Compound	Symmetry	Case	Functional	Remark	Result	experimental value
Ti₄AlSi₃	Pm	(010) plane strained biaxially by -2.4%, remaining dimensions unchanged	r²SCAN	-	mean NN distance 2.466 Å; shortest Si–neighbor distance in the first coordination shell 2.386 Å; longest Si–X distance (X = first-shell neighbor) 2.734 Å	-
In₃GaP₂As₂	Cm	(010) biaxial strain, ε = +0.8%	GGA-PBE	-	a-axis lattice constant 14.07 Å; cell parameter along the b axis 4.184 Å; c-axis lattice parameter 7.381 Å; density 4.856 g/cm3; mean NN distance 2.533 Å; shortest As–neighbor distance in the first coordination shell 2.535 Å	-
tetragonal LaOCl	P4/nmm	-	PET-OMat-S+D3(BJ) (machine-learned potential)	-	G_Hill 35.21 GPa; E_Hill 91.54 GPa; second-order elastic constant C11 129.5 GPa; second-order elastic constant C12 52.21 GPa; second-order elastic constant C13 55.83 GPa; second-order elastic constant C33 102.9 GPa	-
Ba₂SrNb₃O₉	P4/mmm	-	r²SCAN	doubtful: it includes the strain energy of another functional's geometry	enthalpy of formation -3.1 eV per atom	-
MgGeP₂	Pna2₁	-	BLYP+D3	-	computed band gap 1.4 eV	MgGeP2 (sphalerite, F-43m): band gap = 2.0 eV
M-type LuTaO4	C2/c	-	GGA-PBEsol	doubtful	cell volume per atom 12 A^3/atom	LuTaO4 (P2/c): volume = 11.92 Å³/atom (diffraction)
CdHgBr₂I₂	P-4m2	-0.5% [110] uniaxial strain	PBE+D3(BJ)	-	E_strained − E_unstrained 0.026 meV atom⁻¹; uniaxial stress σ (positive in tension) -0.033 GPa	-
Zn₂SnGeO₆	R3	-	HSE06@PBE	-	computed smallest direct gap 4.005 eV	-
cubic WO₃	-	-	r²SCAN	-	cell volume per atom 14 A^3/atom	WO3 (P21/c): volume = 13.22 Å³/atom (diffraction)
ScTlS₂	P6₃/mmc	under +5.4% shear between [0001] and [1-100]	LDA	-	computed smallest direct gap 1.521 eV	-
LiVW2O9	P-3m1	-	PBE+U	-	a-axis lattice constant 5.417 Å; c-axis lattice parameter 6.594 Å	-
TaNbSi₂	Immm	-	GGA-PBEsol	-	D(E) averaged from about 0.2 eV below to about 0.2 eV above EF 0.469 states/eV per atom; mean Fermi speed 7.517 10⁵ m/s; G_Hill 86.50 GPa; E_Hill 224.6 GPa; Poisson's ratio νH in the Hill approximation 0.298; longitudinal sound speed in the polycrystalline material 5.812 km/s	-
MoS2	-	sheet	HSE	-	valence band maximum below the vacuum level 6.3 eV	-
AgF	Pm-3m	+2% biaxial strain in the (001) plane, other dimensions held	GGA-PBE	doubtful	D(E) averaged from about 0.2 eV below to about 0.2 eV above EF 0.108 states/eV per atom	-
VS₂	-	ultrathin sheet	GGA-PBEsol	-	near-EF spin polarization -9.90 %; maximum atom-resolved spin moment 0.685 Bohr magnetons	-
BaTi₂SnO₆	P4/mmm	-	GGA-PBEsol	-	density 6.061 g/cm3; mean NN distance 2.134 Å; a-axis lattice constant 5.577 Å; c-axis lattice parameter 3.944 Å; mean distance d_avg of the 12 nearest atoms from the Ba site 2.798 Å	-
Mg₃ZnS₃Se	Pmm2	(001) biaxial strain, ε = -3%	HSE06@PBE	-	computed smallest direct gap 3.582 eV	-
PdZnPb2O6	R3	-	GGA-PBE	-	enthalpy of formation -0.8 eV per atom	-
ZrZn₃	P6₃/mmc	-	GGA-PBE	-	D(E) averaged from about 0.2 eV below to about 0.2 eV above EF 0.431 states/eV per atom	-
MoO3	Cmcm	+2.4% uniaxial strain along [001]	GGA-PBE	-	computed band gap 0.0 eV	unstrained MoO3 (orthorhombic layered, Pnma): band gap = 3.0 eV
ZrO₂	P4₂/nmc	external pressure of 6 GPa	GW (G0W0 from PBE)	-	computed smallest direct gap 5.689 eV	ZrO2 (tetragonal, P42/nmc): smallest direct gap = 5.87 eV (film, nanostructure, 5 nm layers in Al2O3 nanolaminate, Al2O3 absorption subtracted, optical transmission and reflection)
CdSn₅O₆	Cm	-	PBE+D3(BJ)	-	average electron effective mass 0.45 m_e	-
rhombohedral Bi	-	-	GGA-PBE	-	a-axis lattice constant 4.585 Å; c-axis lattice parameter 12.14 Å; density 9.421 g/cm3; mean NN distance 3.108 Å	a = 4.546, c = 11.853 Å (powder XRD), density = 9.8 g/cm³ (native bismuth)
BiFeO₃	R3c	-	revTPSS	not the ground state	D(E) averaged from about 0.2 eV below to about 0.2 eV above EF 0.550 states/eV per atom; near-EF spin polarization -55.93 %; maximum atom-resolved spin moment 2.934 Bohr magnetons	ordered moment = 4.11 μB (rhombohedrally distorted perovskite, single crystal, for Fe)
LaYSc₂O₆	P-3m1	-	GGA-PBEsol	-	computed band gap 3.3 eV	-
Cr₃Fe₂Si₃	Ibam	-	GGA-PBE	-	cell volume per atom 12 A^3/atom	-
KSrHfBiO₆	F-43m	(001) biaxial strain, ε = +1.5%	GGA-PBEsol	doubtful	average electron effective mass 0.36 m_e	-
tetragonal SrRuO₃	I4/mcm	+2.4% [110] uniaxial strain	MACE-MPA-0 (machine-learned potential)	-	E_strained − E_unstrained 3.207 meV atom⁻¹; uniaxial stress σ (positive in tension) 3.337 GPa	-
Ba2NbSnO6	I4/m	-	WC	-	enthalpy of formation -2.8 eV per atom	-
AlBN₂	P-4m2	under +2.4% shear between [100] and [001]	GGA-PBEsol	-	mean NN distance 1.683 Å; shortest Al–neighbor distance in the first coordination shell 1.834 Å; longest Al–X distance (X = first-shell neighbor) 1.851 Å	-
InPO₄	Cmmm	-	GGA-PBEsol	-	directionally averaged hole effective mass (harmonic mean) 1.473 m_e	-
CoFe	Cmmm	-	GGA-PBE	-	magnetization M 2.2 Bohr magnetons per atom	CoFe (ordered CsCl type, Pm-3m): saturation moment per atom = 2.5 μB (298 K, atomically ordered, approximate value)